Calculated properties

According to HSE06 hybrid DFT, InAl4As4Sb (space group R3m) (+0.5% biaxial strain in the (0001) plane) has an electron band mass of 0.11 m_e.

At the r2SCAN+D3(BJ) level, Nb2Sn3S10 (space group C2/m) (+3% shear strain between [010] and [100]) (remark: doubtful) shows a reciprocal of the direction-averaged inverse hole effective mass of 0.920 m_e.

According to DFT (PBEsol), Pd4Co3Fe8Mn (space group P4mm) (with the lattice vectors of MnFe8Co3Ni4) (remark: doubtful) has an electronic density of states near the Fermi level (within about 0.4 eV) of 1.193 states/eV per atom, a degree of spin polarisation around E_F of 10.17 % and a largest local spin magnetic moment μ_spin of 2.598 μ_B.

At the evGW0@r2SCAN level, GaAlPAs (space group Pmm2) shows a calculated direct band gap of 2.270 eV.

According to HSE06 hybrid DFT, NbTa3O6 (space group P-1) (uniaxially strained by -1.2% along [100]) has a calculated direct band gap of 0.995 eV.

At the MS-PBEl level, KNi2S2 (space group I4/mmm) (remark: doubtful: it includes the strain energy of another functional's geometry) shows a formation energy from the elements of -0.5 eV atom⁻¹.

According to PET-OMat-S (machine-learned potential), PtCo3 (space group Pm-3m) (-2.4% biaxial strain in the (110) plane, other dimensions held) has a strain energy of 31.25 meV per atom and an average in-plane stress (tensile positive) of -20.32 GPa.

In experiments on Mg3BN3 (P63/mmc), the volume is 12.46 Å³/atom (diffraction). At the PET-OMat-S (machine-learned potential) level, magnesium boron nitride (space group P4/mmm) shows a mean atomic volume of 11 A^3/atom.

According to r2SCAN meta-GGA, rock-salt SnAs (space group Fm-3m) has a mean atomic volume of 24 A^3/atom.

At the DFT (PBEsol) level, PdCoY2C (space group P4/mmm) shows a calculated band gap E_g of 0.0 eV.

At the OFR2 level, ZrTiNi2Si2 (space group R3m) (on the lattice of ZrTiPt2Si2) shows a calculated direct band gap of 0.993 eV.

At the rVV10 level, Mg2ZrGeN4 (space group P2/m) shows an electron band mass of 0.14 m_e.

At the SevenNet-l3i5 (machine-learned potential) level, Ag2BaGe2 (space group I4/mmm) (uniaxially strained by +0.8% along [100]) shows a strain energy of 0.256 meV per atom and a tension-positive uniaxial stress of 0.419 GPa.

At the r2SCAN meta-GGA level, Cu4La4O4SSe3 (space group P4mm) (uniaxially strained by +1.6% along [110]) shows a reciprocal of the direction-averaged inverse hole effective mass of 0.724 m_e, a strain energy of 1.871 meV per atom and a tension-positive uniaxial stress of 2.161 GPa.

According to HSE06 hybrid DFT, NiInCu2F8 (space group Cmmm) has a calculated band gap E_g of 0.4 eV.

At the mTASK level, InPdF6 (space group C2/m) (remark: doubtful: the average over energy may be far from the value at the Fermi level itself, and can even change the other way) shows an electronic density of states near the Fermi level (within about 0.2 eV) of 0.644 states/eV per atom.

At the MACE-MPA-0 (machine-learned potential) level, NiPdFeMn (space group Pmmm) (3 GPa) shows a mean atomic volume of 13 A^3/atom.

At the DFT (PBEsol) level, NbY6Se12 (space group R-3) shows a formation energy from the elements of -1.5 eV atom⁻¹.

At the r2SCAN meta-GGA level, Pb3CdS2SeTe (space group I4mm) shows a calculated density of 7.282 g/cc, a nearest-neighbor distance averaged over all atoms of 2.812 angstrom, an a of 6.074 angstrom, a length of lattice vector c of 24.84 angstrom and an average first-shell bond length around the Cd site of 2.629 angstrom.

According to DFT (PBEsol), HfZrO4 (space group P-4m2) (-1.2% biaxial strain in the (001) plane) has a mean atomic volume of 11 A^3/atom.

According to LAK, Mg2TaO3 (space group Immm) (on the lattice of Mg2VO3) (remark: doubtful: a missing or small moment may come from starting with too little spin, or none) has an electronic density of states near the Fermi level (within about 0.4 eV) of 0.295 states/eV per atom.

According to r2SCAN+D3(BJ), CI3F (space group Pnma) (6 GPa) has a reciprocal of the direction-averaged inverse hole effective mass of 0.748 m_e.

At the EAM (force field) level, Pt3Cu5 (space group P4/mmm) shows a modulus of rigidity (Hill average) of 45.35 GPa, an isotropic Young's modulus in the Voigt–Reuss–Hill (VRH) scheme of 124.9 GPa, an elastic stiffness c11 of 250.9 GPa, an elastic stiffness c12 of 106.0 GPa, an elastic stiffness c13 of 154.8 GPa and an elastic stiffness c33 of 195.0 GPa.

Experimentally, Zr3N4 (I-43d) has a volume of 10.94 Å³/atom (diffraction). According to DFT (PBEsol), o-zirconium(IV) nitride has a mean atomic volume of 12 A^3/atom.

According to PET-OMAD-S (machine-learned potential), InGa5P4Sb2 (space group P3m1) has a bulk elastic modulus of 64 GPa.

According to PET-MAD-S 1.6 (machine-learned potential), Cd3BeSn2Se6 (space group P3m1) has a mean atomic volume of 29 A^3/atom.

According to DFT (PBEsol), Co3CrV4 (space group P4/mmm) has a net magnetic moment μ of 0.6 μB per atom.

According to vdW-DF-cx, BAl3N2As2 (space group Cmm2) has a formation energy from the elements of -0.5 eV atom⁻¹.

According to r2SCAN meta-GGA, PtGe3Ni2Si3 (space group Amm2) (12 GPa) has a calculated band gap E_g of 0.0 eV.

In experiments on Bi2Te3 (R-3m), the hole mass is 0.21 m_e (300 K). According to HLE17, rhombohedral bismuth telluride (space group R-3m) has a reciprocal of the direction-averaged inverse hole effective mass of 0.200 m_e.

At the HSE06 hybrid DFT level, Ni2Pd2Au3In2 (space group P-1) (P-1 order with 43% unlike pairs) shows a calculated band gap E_g of 0.0 eV.

According to optB88-vdW+U+SOC, RuNiSmGe2 (space group I-4m2) has a net magnetic moment μ of 1.2 μB per atom.